Simulation summary

Experiment gives Ag2 O6 P1 V1 (C2/m) a volume of 12.33 Å³/atom (diffraction).
Q: What does DFT (PBEsol) give for Ag2 O6 P1 V1 [C2/m, no. 12]?
A: The mean atomic volume is 12.2 Å^3/atom.

Task: estimate the DFT (r2SCAN) result for a N1 Sc1 Ti1(100) slab [Pnma, no. 62] (5.3 Å film) (remark: doubtful: the cells may differ in a second way, such as a distortion that only some of them made, so their differences needn't come from the stated change).
Answer: specific surface energy 1.72 J/m²

Q: What does DFT (PBEsol) give for Al3 Y2 [Cmcm, no. 63]?
A: The formation energy per atom is -0.48 eV per atom.

Task: estimate the PET-OMat-S (machine-learned potential) result for an orthorhombic YPdAl(001) slab (11.5 Å film).
Answer: specific surface energy 1.28 J/m²

Q: What does r²SCAN+SOC give for RaCa2As2 [P-3m1]?
A: The orientationally averaged effective hole mass (harmonic average) is 0.961 m_e.

Q: What does DFT (r2SCAN) give for a neutral vacant Zn site (Va_{Zn}) (site 3 of 4) in Mg4 S7 Se1 Zn4 [Pm, no. 6] (32-atom cell)?
A: The M_tot per cell is 2 μB and the largest single-site spin moment (m_max) is 0.363 μB.

Task: estimate the hybrid DFT (HSE06) result for Al2 Ga1 In3 P6 [C222, no. 21].
Answer: formation energy per atom -0.47 eV per atom

Task: estimate the rVV10 result for Cl2 Mn1 N2 [C2/m, no. 12] (remark: not the ground state).
Answer: largest single-site spin moment (m_max) 4.499 μB

Task: estimate the r²SCAN+rVV10 result for an Ag5 Al4(110) slab [I4/mmm, no. 139] (12.3 Å film).
Answer: work function Φ 4.54 eV

Task: estimate the DFT (r2SCAN) result for a (10-10) film of YZn2Ga (about 7 Å thick (on the ordered crystal's own axes), with La for the outermost Y).
Answer: work function Φ 2.77 eV

Q: What does r²SCAN+D3(BJ) give for substitutional Pb on the Pt site (Pb_{Pt}) in 1T-platinum diselenide [P-3m1, no. 164] (1 in 9)?
A: The substitution energy is 1.10 eV.

Task: estimate the DFT (PBEsol) result for Cs1 Se8 Ti5 [C2/m, no. 12].
Answer: density of states within about 0.4 eV of the Fermi energy 0.656 states/eV per atom